Computed values

rhombohedral Nb<sub>3</sub>Mo<sub>3</sub>SnGe (R3) by PET-OMAD-S (machine-learned potential) => c<sub>44</sub> 95.89 GPa, isotropic Poisson ratio (VRH) 0.302, longitudinal sound speed in the polycrystalline material 5.631 km s⁻¹, v<sub>t</sub> (polycrystal) 2.998 km s⁻¹, θ<sub>D</sub>^el 392.3 K
rhombohedral In<sub>3</sub>Al<sub>4</sub>AsP<sub>6</sub> (R3m) by DFT-PBEsol => harmonic mean of the directional hole effective masses 0.228 mₑ
orthorhombic Ta<sub>5</sub>VRhNi (Pmm2) by HISS => calculated band gap 0.0 eV
tetragonal Ti<sub>2</sub>IrPtNi<sub>2</sub>Al<sub>2</sub> (P-4m2) by PET-OMat-S (machine-learned potential) (remark: without LO-TO splitting) => ω<sub>max</sub>(Γ) 352 1/cm
tetragonal BaPtZnGa<sub>2</sub> (I-4m2) by DFT (r2SCAN) => N(E) within ~0.2 eV of E<sub>F</sub> 0.536 states/eV per atom
rhombohedral Lu<sub>2</sub>Se<sub>3</sub> (R-3), lattice fixed to that of Sc<sub>2</sub>Se<sub>3</sub> by hybrid DFT (HSE06) => calculated minimum direct band gap 2.635 eV
monoclinic Y<sub>6</sub>C<sub>2</sub>N (C2/m) by vdW-DF3-opt2 => N(E) within ~0.2 eV of E<sub>F</sub> 0.874 states/eV per atom
tetragonal MnNi<sub>3</sub>Co (I4mm) by hybrid DFT (HSE06) => calculated band gap 0.0 eV
triclinic ScICl (P1), +1.5% biaxial strain in (001), no Poisson relaxation by rev-vdW-DF2 => elastic strain energy 2.445 meV per atom, average in-plane stress (σ<sub>xx</sub> + σ<sub>yy</sub>)/2 (tensile > 0) 1.030 GPa
tetragonal RbKBrI (P4/mmm) by DFT-PBEsol (remark: without LO-TO splitting) => ω<sub>max</sub>(Γ) 113 1/cm
InAl4Sb5 (Imm2) by evGW0@r2SCAN => calculated minimum direct band gap 1.689 eV
cubic MoCu<sub>3</sub>Te<sub>4</sub> (P-43m) by DFT-PBEsol => N(E) within ~0.2 eV of E<sub>F</sub> 0.772 states/eV per atom, Hill-averaged shear modulus G<sub>H</sub> 19.56 GPa, VRH-averaged elastic modulus E 49.89 GPa, c<sub>11</sub> 59.01 GPa, c<sub>12</sub> 25.97 GPa, c<sub>44</sub> 21.90 GPa
trigonal ordered Ta<sub>0.5</sub>Nb<sub>0.5</sub>C (P-3m1), under 8 GPa by DFT (r2SCAN) => relative change in volume ΔV/V<sub>0</sub> -2.906 %
cubic Cr<sub>6</sub>IrRh (Pm-3), biaxial ε<sub>∥</sub> = +2%, (001) plane by v2-sregTM => N(E) within ~0.2 eV of E<sub>F</sub> 1.575 states/eV per atom
tetragonal CuTi<sub>4</sub>Al<sub>5</sub> (P4/mmm), under +2.25% shear between [001] and [110] by DFT (LDA) => calculated band gap 0.0 eV
orthorhombic Pt<sub>3</sub>AgCu<sub>4</sub> (Pmm2), -3% strain applied along the [010] axis by rVV10 => N(E) within ~0.2 eV of E<sub>F</sub> 0.493 states/eV per atom
cubic Cs<sub>2</sub>BiF<sub>6</sub> (Fm-3m) by r2SCAN+rVV10 (remark: doubtful: a missing or small moment may come from starting with too little spin, or none) => calculated band gap 0.0 eV
tetragonal PbCdS<sub>2</sub> (P4/mmm) by DFT (r2SCAN) => calculated band gap 0.0 eV
tetragonal SnO, under +3.6% shear between [001] and [110] by r2SCAN+D3(BJ) => elastic strain energy 2.185 meV per atom, shear component of the stress tensor 1.136 GPa
rhombohedral ordered AlP<sub>0.75</sub>As<sub>0.25</sub> (R3m) by r2SCAN+D3(BJ) => harmonic mean of the directional hole effective masses 0.362 mₑ
tetragonal Sc<sub>2</sub>TiIn (P4/mmm) by MS0 => N(E) within ~0.2 eV of E<sub>F</sub> 1.000 states/eV per atom, average band velocity magnitude at E<sub>F</sub> 3.063 10⁵ m/s
trigonal CSe<sub>2</sub> (P-3m1) by rVV10 => N(E) within ~0.2 eV of E<sub>F</sub> 0.696 states/eV per atom, average band velocity magnitude at E<sub>F</sub> 5.157 10⁵ m/s, total energy with respect to the Pnma structure 725.9 meV per atom
Au2Ag3 (R-3m) by MS-PBEl => ΔH<sub>f</sub> 0.0 eV per atom
C18H10Te4 (P-1) by r2SCAN+D3(BJ) => V/N 13 Å³/atom
Ru2Al3 (I4/mmm), -0.75% uniaxial strain along [100] by hybrid DFT (HSE06) => calculated band gap 0.0 eV
cubic TiFeNiGa (F-43m) by DFT-PBEsol (remark: not the ground state) => V/N 12 Å³/atom
trigonal Zr<sub>3</sub>NbIn<sub>2</sub>C<sub>2</sub> (P3m1) by N12 => calculated band gap 0.0 eV
rhombohedral SbInF<sub>6</sub> (R-3) by GAM (remark: doubtful: it relaxed to a cell whose proportions differ from the given one's by over 8%) => θ<sub>D</sub>^el 241.2 K
hexagonal ZrGe<sub>2</sub> (P6<sub>2</sub>22) by PET-OMAD-S (machine-learned potential) => V/N 18 Å³/atom; vs observed: ZrGe2 (Cmcm): volume = 17.78 Å³/atom (diffraction)
C18H16Cl2N4Pd (P-1), at 0.5 GPa by r2SCAN+D3(BJ) (remark: doubtful) => harmonic mean of the directional hole effective masses 6.217 mₑ
trigonal Tl<sub>2</sub>S (P-3m1), lattice fixed to that of Tl<sub>2</sub>Se by hybrid DFT (HSE06) => calculated band gap 0.8 eV; vs observed: unstrained Tl2S (R-3): band gap = 1.0 eV (approximate)
trigonal Sc<sub>2</sub>SnN<sub>3</sub> (P-3m1) by LAK => N(E) within ~0.2 eV of E<sub>F</sub> 0.217 states/eV per atom